First-principles data

CoNi4La2Si3 in P-4m2, +5.4% [100]/[001] shear strain by PBEsol -> DOS within ~0.2 eV of EF 0.904 states/eV per atom, spin polarisation in the vicinity of the Fermi level -23.52 %, largest local spin magnetic moment μ_spin 1.558 μ_B, strain energy 9.683 meV/atom, shear stress σs 3.655 GPa
MgHgZn2Te4 in C2 by LDA (remark: doubtful: it includes the strain energy of another functional's geometry) -> ΔE relative to the I-42m configuration -7.921 meV/atom
Nb2Ti4W2Ta in C2/m by PBEsol -> E_f 0.00 eV per atom
Cd2Mg2S3Se in R3m by HSE06 -> strong-absorption edge at α = 10 × 10⁴ cm⁻¹ 4.106 eV, reflectance (589 nm) 14.73 %, refractive index at 589 nm 2.246, extinction coefficient k at 589 nm 0.000, refractive index at 193 nm 2.778, extinction coefficient k at 193 nm 1.339
Hf5S4 in I4/m by r2SCAN+SOC (remark: doubtful: it includes the strain energy of another functional's geometry) -> E_f -1.26 eV per atom
Sn2VTiS8 in P-3m1, -1.2% (0001) biaxial strain by rVV10 -> net magnetic moment μ 0.08 μB per atom
Zn3Cr3O8 in R-3m, parallel spin configuration by MS1 -> volume 10.5 Å³ per atom
NbWMoSe6 in Cm, at 1 GPa by rVV10 -> DOS within ~0.2 eV of EF 0.441 states/eV per atom
Sn3SeSTe in C2/c, cell parameters taken from Pb3SeSTe by r2SCAN -> mean nearest-neighbour (NN) spacing 2.923 Å, mean Sn-site bond distance (CN = 6) 3.130 Å
CoPbNaH6 in Cm by MACE-MPA-0 (machine-learned potential) (remark: doubtful: it relaxed to a cell whose proportions differ from the given one's by over 8%) -> E_f -0.04 eV per atom
Pt4ZrS7Se3 in P3m1, +1.6% (0001) biaxial strain by GFN1-xTB (tight binding) -> theoretical minimum direct band gap 0.278 eV
SnSi5C6 in R3, -1% uniaxial strain along [0001] by PET-OMAD-S (machine-learned potential) -> strain energy 1.585 meV/atom, stress along the uniaxial loading direction (positive for tension) -4.591 GPa
CClN in I4mm, at p = 3 GPa by vdW-DF3-opt2 -> volume 18.2 Å³ per atom [measured: CClN (Pmmn) at ambient pressure: volume 21.63 Å³/atom (diffraction)]
CsAs4N3O6 in P6/mmm by LDA -> E_f -1.12 eV per atom
PbSn2ZnS4 in Pmm2 by SevenNet-0 (machine-learned potential) -> volume 24.4 Å³ per atom
Cu5NiMn in Cm by HSE06 (remark: not the ground state) -> net magnetic moment μ 0.62 μB per atom
Al3CuNiPdZr3 in P-6 by EAM (force field) (remark: doubtful: it relaxed to a cell whose proportions differ from the given one's by over 8%; without LO-TO splitting) -> highest phonon wavenumber at q = 0 (without LO–TO splitting) 334 1/cm
Mo3W2Ta3 in Pmmm by PBEsol -> reflectance (589 nm) 53.29 %, refractive index at 193 nm 1.048
Co3NiRu3 in R3m by r2SCAN -> DOS within ~0.2 eV of EF 1.102 states/eV per atom, spin polarisation in the vicinity of the Fermi level -5.61 %, largest local spin magnetic moment μ_spin 2.034 μ_B
Ni3Ta2 in P4/nmm, -1% (001) biaxial strain by EAM (force field) (remark: doubtful: it relaxed to a cell whose proportions differ from the given one's by over 8%) -> volume 13.2 Å³ per atom
BaIr2BAs in I4mm, +3.6% shear strain between [110] and [001] by r2SCAN -> mean nearest-neighbour (NN) spacing 2.425 Å, smallest first-neighbour distance of arsenic 2.449 Å, maximum first-shell As–neighbour separation r_max 2.459 Å
Sr2IrCoSi2 in P-4m2 by MS-PBEl -> DOS within ~0.2 eV of EF 0.515 states/eV per atom
HfCdF6 in P4/mmm, -1.5% (001) biaxial strain by r2SCAN (remark: doubtful: differences from other cells or methods may come from unequal k-meshes, smearings or other settings) -> reflectance (589 nm) 2.585 %, refractive index at 589 nm 1.383, extinction coefficient k at 589 nm 0.002
GaSbO4 in C2/m, +1.5% [010]/[001] shear strain by MVS -> theoretical VBM–CBM gap 2.66 eV